Calculated properties

RbKMoS4 in P2_1/m by r²SCAN+rVV10 -> theoretical Eg^dir 1.83 eV
Rb2CrSnF6 in C2/m by hybrid DFT (HSE06) -> theoretical Eg^dir 3.38 eV, theoretical electronic band gap Eg with SOC included 3.24 eV
Co2MnO6 in Cmce by r²SCAN+U+rVV10 -> theoretical Eg^dir 1.51 eV
HgVBr3 in P-1 by hybrid DFT (HSE06) -> theoretical Eg^dir 0.34 eV
Sr4Bi6Se13 in P21/m by hybrid DFT (HSE06) -> theoretical Eg^dir 0.89 eV, theoretical electronic band gap Eg with SOC included 0.47 eV, theoretical lowest direct bandgap including spin-orbit interaction 0.47 eV
Pd2OF2 in P1 by DFT (r2SCAN) -> theoretical Eg^dir 0.40 eV
C8H15F6N2P in P2_1/m by hybrid DFT (HSE06) -> theoretical Eg^dir 6.40 eV, theoretical electronic band gap Eg with SOC included 6.40 eV
Ca2CdTeO6 in P2_1/c by hybrid DFT (HSE06) -> theoretical Eg^dir 3.77 eV, theoretical electronic band gap Eg with SOC included 3.78 eV, theoretical lowest direct bandgap including spin-orbit interaction 3.78 eV; vs observed: band gap = 3.9 eV (powder, diffuse reflectance)
LaYS3 (lanthanum yttrium sulfide) in Pnma by hybrid DFT (HSE06) -> theoretical Eg^dir 3.40 eV, theoretical electronic band gap Eg with SOC included 3.26 eV; vs observed: LaYS3 (P21/m): band gap = 2.0 eV (at an unstated temperature)
TlAg2CdCl8 in P2/m by hybrid DFT (HSE06) -> theoretical Eg^dir 0.60 eV, theoretical electronic band gap Eg with SOC included 0.60 eV
cryolite-type Na3CuF6 in P2_1/c by hybrid DFT (HSE06) -> theoretical Eg^dir 4.45 eV
AgPbSbS3 in P2_1/c by hybrid DFT (HSE06) -> theoretical Eg^dir 1.93 eV, theoretical electronic band gap Eg with SOC included 1.62 eV, theoretical lowest direct bandgap including spin-orbit interaction 1.66 eV; vs observed: band gap = 1.5 eV (freieslebenite)
CdMoF6 in R-3 by hybrid DFT (HSE06) -> theoretical Eg^dir 2.30 eV
Li2La2Sb2S in I4/mmm by hybrid DFT (HSE06) -> theoretical Eg^dir 0.08 eV, theoretical electronic band gap Eg with SOC included 0.00 eV
AgPuBr6 in C2/m by hybrid DFT (HSE06) -> theoretical Eg^dir 1.17 eV
Rb3YU2S6 in C2/m by hybrid DFT (HSE06) -> theoretical Eg^dir 0.73 eV
TlIn3Br4 in Cmmm by hybrid DFT (HSE06) -> theoretical Eg^dir 1.63 eV, theoretical electronic band gap Eg with SOC included 1.52 eV, theoretical lowest direct bandgap including spin-orbit interaction 1.52 eV
CdBrCl in R3m by hybrid DFT (HSE06) -> theoretical Eg^dir 4.25 eV, theoretical electronic band gap Eg with SOC included 4.03 eV, theoretical lowest direct bandgap including spin-orbit interaction 4.07 eV
SrZr2F10 in C2/c by hybrid DFT (HSE06) -> theoretical Eg^dir 8.22 eV, theoretical electronic band gap Eg with SOC included 8.22 eV
LiInThCl6 in P-31c by hybrid DFT (HSE06) -> theoretical Eg^dir 4.51 eV, theoretical electronic band gap Eg with SOC included 4.26 eV, theoretical lowest direct bandgap including spin-orbit interaction 4.43 eV
NaPuAs2O7 in P1 by hybrid DFT (HSE06) -> theoretical Eg^dir 3.51 eV
SrTi4O8 in C2/m by r²SCAN+U -> theoretical Eg^dir 0.91 eV
Cs2Si(OH)6 in R-3 by hybrid DFT (HSE06) -> theoretical Eg^dir 6.14 eV, theoretical electronic band gap Eg with SOC included 6.06 eV
Rb2ThTeO6 in Fm-3m by DFT (r2SCAN) -> theoretical Eg^dir 3.76 eV, theoretical electronic band gap Eg with SOC included 3.74 eV